| Crystal | Space group | Case | experimental value | Functional | Remark | Result |
|---|---|---|---|---|---|---|
| C15 Co2Nb | - | Hf_{Co} center, 1 out of 16 | - | vdW-DF-C09 | doubtful: it includes the strain energy of another functional's geometry | substitution energy E_sub 0.9 eV |
| In2Pt4YCa | P-6m2 | neutral Ca_{i} center, 32-atom supercell | - | r2SCAN+SOC | - | density of electronic states g(E) within roughly 0.4 eV on either side of the Fermi level 0.421 states/eV per atom |
| Ti2TaIr | P4/mmm | - | - | HSE03 | - | density of electronic states g(E) within roughly 0.2 eV on either side of the Fermi level 0.614 states/eV per atom; average Fermi velocity 4.765 10⁵ m/s |
| M-type lutetium tantalate | C2/c | Ru_{Lu} center, 1 out of 4 | - | BLYP | doubtful | calculated largest gap near EF 0.982 eV |
| Co3Mn | P-6m2 | (11-20) slab, 4.9 Å thick layer | - | PET-OMat-S (machine-learned potential) | - | γ_surf 2.5 J/m2 |
| In3Zn2 | P4/mbm | (100) slab, 3.6 Å thick layer | - | PBEsol | doubtful | density of electronic states g(E) within roughly 0.2 eV on either side of the Fermi level 0.630 states/eV per atom |
| Co4Hf2ScSi4 | C2/m | neutral Sc_{Hf} center, 33-site supercell, all Δμ = 0 relative to the elemental phases | - | AM05 | doubtful: it includes the strain energy of another functional's geometry | formation energy E_f 0.4 eV |
| Zn2HgSSe2 | Cm | (010) slab, 8.0 Å thick layer | - | SCAN+rVV10 | - | ionization potential (IP) 5.9 eV |
| NiNbSi2 | P4/nmm | neutral Si_{Nb} center, 32-site supercell, all Δμ = 0 relative to the elemental phases | - | rVV10 | doubtful: it includes the strain energy of another functional's geometry | formation energy E_f 4.2 eV |
| Sn2BiSb3Te8 | Cm | neutral Sn-on-Te antisite (site 7 of 8), 42-atom cell | - | r2SCAN+rVV10 | - | mean outward displacement of first-shell atoms from the defect site -0.116 Å; maximum change in position of a host atom 0.227 Å |
| ordered MgTe0.5S0.5 | Cm | - | - | LDA | doubtful | reciprocal of the direction-averaged inverse hole effective mass 0.664 m_0 |
| TlAg2AsS4 | I222 | (001) slab, 12.1 Å thick layer | - | HSE06 | - | ionization potential (IP) 6.1 eV |
| Y2CSe | P6_3/mmc | As_{C} center, 1 out of 8 | - | TM | doubtful: it includes the strain energy of another functional's geometry | substitution energy E_sub -1.7 eV |
| Zn2Pt3V | P4/mmm | (110) slab, 7.8 Å thick layer | - | r2SCAN | - | γ_surf 2.1 J/m2 |
| Pt3Rh | Pm-3m | (111) slab, 6.7 Å thick layer | - | r2SCAN+SOC | - | density of electronic states g(E) within roughly 0.2 eV on either side of the Fermi level 1.792 states/eV per atom |
| Al8P6AsSb | Amm2 | neutral Al vacancy (next to 1 As and 3 P), 32-atom cell, from the pure elements | - | r2SCAN | - | formation energy E_f 5.0 eV |
| hexagonal gallium(III) phosphide | - | Se_{Ga} center, 6.25% Se doping | GaP (P63mc): band gap 2.19 eV (nanostructure, film, 10 K, photoluminescence excitation) | revPBE0 | doubtful | calculated largest gap near EF 1.235 eV |
| MgCa2S3 | Immm | - | - | PBEsol | - | frequency of the lowest Γ-point optical mode (negative values denote imaginary frequencies) 107.8 1/cm |
| InCsBr3 | P-1 | (001) slab, 8.7 Å thick layer | - | LDA | - | calculated minimum direct energy gap 2.708 eV |
| In2TaTi3C2 | P3m1 | - | - | r2SCAN+SOC | - | density of electronic states g(E) within roughly 0.2 eV on either side of the Fermi level 0.341 states/eV per atom |
| Zn6MgSe7 | R3m | - | - | r2SCAN0 | - | calculated largest gap near EF 3.491 eV; calculated HOMO-LUMO gap 3.491 eV |
| Ta2Co12AlGa | I4/mmm | - | - | SevenNet-0 (machine-learned potential) | - | formation energy per atom -0.2 eV/atom |
| Ni4Ru4WMo | Amm2 | - | - | r2SCAN | - | formation energy per atom 0.2 eV/atom |
| CdCN2 (cadmium cyanamide) | R-3m | Al_{Cd} center, 1 out of 8 | - | PBEsol | - | substitution energy E_sub -1.4 eV |